formula  symmetry  case  theory  remark  result  lab value
3C-SiC  F-43m  -1.2% strain applied along the [001] axis  MACE-MPA-0 (machine-learned potential)  -  average volume per atom 11 Å^3/atom  unstrained SiC (F-43m): volume = 10.35 Å³/atom (diffraction)
Ru4RhCoAl6  P4mm  +2.25% biaxial strain parallel to (001)  DFT-r2SCAN  doubtful  near-Fermi-level density of states (DOS, window half-width ≈ 0.4 eV) 0.524 states/eV per atom  -
FeGe2Te2Se  P1  -  DFT-PBEsol  not the ground state  formation energy from the elements 0.0 eV per atom  -
wurtzite ZnO  P63mc  -1.5% uniaxial strain along [11-20]  Tersoff (force field)  without LO-TO splitting  highest Γ-point phonon frequency 678 cm-1  unstrained ZnO (P63mc): highest zone-centre phonon = 551.7 cm⁻¹ (single crystal, 10 K, inelastic neutron scattering)
InGaAl2O6  Cm  +1.5% biaxial strain parallel to (010)  DFT (LDA)  -  conduction-band effective mass 0.29 mₑ  -
K2NiCl4  P4/mmm  -  DFT-r2SCAN  doubtful  hole effective mass (harmonic mean over directions) 5.416 mₑ  -
TaGe  F-43m  -  PET-OMat-S (machine-learned potential)  -  C11 89.62 GPa; C12 88.97 GPa; C44 -15.80 GPa  -
Ba2ZrTiO6  P4mm  -  DFT-PBEsol  -  static relative permittivity 53  -
AuSb2  Fm-3m  -  DFT-PBEsol  -  D_calc 9.422 g/cm³; mean nearest-neighbor separation 2.932 Å; unit-cell parameter a 6.772 Å; average distance from the Sb site to its 4 nearest neighbors 2.932 Å  a = 6.656 Å (diffraction); AuSb2 (aurostibite, Pa-3): density = 9.98 g/cm³ (synthetic)
Nb2CSn MAX phase  -  -  SCAN  -  near-Fermi-level density of states (DOS, window half-width ≈ 0.2 eV) 0.400 states/eV per atom  -
Sb4NBr  P3m1  -  DFT-PBE  doubtful: it includes the strain energy of another functional's geometry  formation energy from the elements 0.3 eV per atom  -
Nb2HfCN2  I4/mmm  -  DFT-PBE  doubtful: it includes the strain energy of another functional's geometry  formation energy from the elements -1.2 eV per atom  -
rutile WO2  P42/mnm  -  DFT-PBEsol  -  unit-cell parameter a 4.955 Å; c lattice constant 2.670 Å; D_calc 10.94 g/cm³; mean nearest-neighbor separation 1.964 Å; min. O–1NN distance 1.964 Å; maximum first-shell O–neighbour separation r_max 2.038 Å  WO2 (P21/c): density = 10.8 g/cm³
Cu7Ni  Fm-3m  -  EAM (force field)  -  bulk modulus B0 137 GPa  -
LiPdGa2  Fm-3m  at 5 GPa  rev-vdW-DF2  -  bulk modulus B0 113 GPa  -
Al8Te4Se3S  P3m1  -1.2% biaxial strain parallel to (0001)  r²SCAN+D3(BJ)  -  average volume per atom 27 Å^3/atom  -
zinc-blende GaAs  F-43m  +3% biaxial strain in the (001) plane  DFT-r2SCAN  without LO-TO splitting  highest Γ-point phonon frequency 254 cm-1  unstrained GaAs (F-43m): highest zone-centre phonon = 269 cm⁻¹ (far-infrared ellipsometry)
YLaSiGeO7  P1  +1.2% biaxial strain in the (010) plane  DFT-PBEsol  -  unit-cell parameter a 4.879 Å; b 5.738 Å; c lattice constant 5.922 Å; D_calc 4.648 g/cm³; mean nearest-neighbor separation 1.800 Å; min. La–1NN distance 2.348 Å  -
Y2InGaO6  P-6m2  (10-10) biaxial strain, ε∥ = +1%, ε⊥ = 0  SevenNet-0 (machine-learned potential)  -  energy relative to the unstrained structure 2.748 meV per atom; mean in-plane stress σ∥ (positive = tensile) 3.137 GPa  -
BeZn3Te4  Cm  +3% uniaxial strain along [001]  PBE0@PBE  -  calculated direct gap Eg,dir 2.976 eV  -
MgCdHgTe3  P3m1  -  DFT-PBEsol  -  C13 26.88 GPa; C33 62.83 GPa; C44 11.16 GPa; ν_VRH 0.351; polycrystalline longitudinal elastic wave velocity vl 3.130 km/s; transverse acoustic velocity vT in polycrystalline form 1.499 km/s  -
ordered WGe0.6Si1.4  Fmm2  -  PET-MAD-S 1.6 (machine-learned potential)  -  average volume per atom 14 Å^3/atom  -
YAl2Cu3O6  C2/m  -  DFT-PBEsol  -  average distance from the Al site to its 6 nearest neighbors 1.938 Å  -
CaCu5-type NdPt5  -  -  DFT-PBEsol  -  near-Fermi-level density of states (DOS, window half-width ≈ 0.2 eV) 1.863 states/eV per atom; near-EF spin polarization 63.20 %; max. atomic spin moment ms 2.989 Bohr magnetons  -
ordered GaP0.5As0.5  Pmn21  -1% biaxial strain parallel to (001)  mBJ  -  hole effective mass (harmonic mean over directions) 0.253 mₑ  -
TaAs  I41md  -  DFT-PBEsol  -  C44 96.53 GPa; ν_VRH 0.276; polycrystalline longitudinal elastic wave velocity vl 5.116 km/s; transverse acoustic velocity vT in polycrystalline form 2.844 km/s; Debye temperature from elastic constants 366.1 K  -
coesite (SiO2)  -  -  DFT-r2SCAN  -  unit-cell parameter a 7.150 Å; b 12.40 Å; c lattice constant 7.138 Å; D_calc 2.899 g/cm³; mean nearest-neighbor separation 1.611 Å; lattice angle β of the conventional cell 119.5 °  a = 7.136, b = 12.369, c = 7.174 Å (coesite (monoclinic), single crystal, single-crystal X-ray diffraction, on the paper's own axes), density = 2270 kg/m³ (α tridymite)
LuYAl2O6  P4/mmm  -  DFT-PBE  -  average volume per atom 10 Å^3/atom  -
TaNbO5  Pm  +3% [001] uniaxial strain, lateral dimensions fixed  MACE-MPA-0 (machine-learned potential)  doubtful  energy relative to the unstrained structure 11.54 meV per atom; uniaxial stress (+ tensile, − compressive) 8.148 GPa  -
Mn2AsCl  P4mm  +1.2% biaxial strain parallel to (001)  rev-vdW-DF2  -  unit-cell parameter a 3.949 Å; c lattice constant 5.250 Å; D_calc 4.466 g/cm³; mean nearest-neighbor separation 2.433 Å; min. As–1NN distance 2.458 Å; maximum first-shell As–neighbour separation r_max 2.458 Å  -
GdYNi10  Pmmm  -  PBE+U  -  max. atomic spin moment ms 6.930 Bohr magnetons  -
Sr2ZrRuO6  P4/mmm  -  DFT-PBEsol  doubtful  near-Fermi-level density of states (DOS, window half-width ≈ 0.2 eV) 0.435 states/eV per atom; max. atomic spin moment ms 0.367 Bohr magnetons  -